Calculated properties

Compound	Symmetry	System	Functional	Remark	Result	lab value
Mg6S2SeTe3	No. 157	-	DFT (r2SCAN)	-	volume 28.4 Å³/atom	-
Ga2In5Se2Te5	No. 1	neutral indium vacancy (VIn) (site 2 of 5), cell size N_atoms = 42	DFT (LDA)	-	density of states within about 0.4 eV of the Fermi level 0.367 states/eV per atom	-
Ag2Al7Ni6Rh	No. 121	-	DFT (PBEsol)	doubtful: the cell and its end members may not have kept one structure	energy of mixing from Al4Ni3Ag and Rh4Ni3Ag in the P-4m2 structure -142.2 meV/atom	-
Ag4LaMg5	No. 123	-	PET-MAD-S 1.6 (machine-learned potential)	-	formation energy -0.20 eV/atom	-
Zr6SiGe5	C2	-	DFT (PBEsol)	-	density of states within about 0.4 eV of the Fermi level 0.361 states/eV per atom; energy of mixing from ZrSi and ZrGe in the Cmcm structure 3.349 meV/atom	-
NiAl2	I4/mmm	(100) surface, 6.0 Å film	DFT (PBEsol)	-	surface energy 1.66 J/m2	-
I2Mg	No. 166	-	DFT (LDA)	-	volume 32.7 Å³/atom	I2Mg (P-3m1): volume 34.18 Å³/atom (150 K, diffraction)
Mn2S4Ti	No. 12	-	DFT (PBEsol)	-	formation energy -0.94 eV/atom	-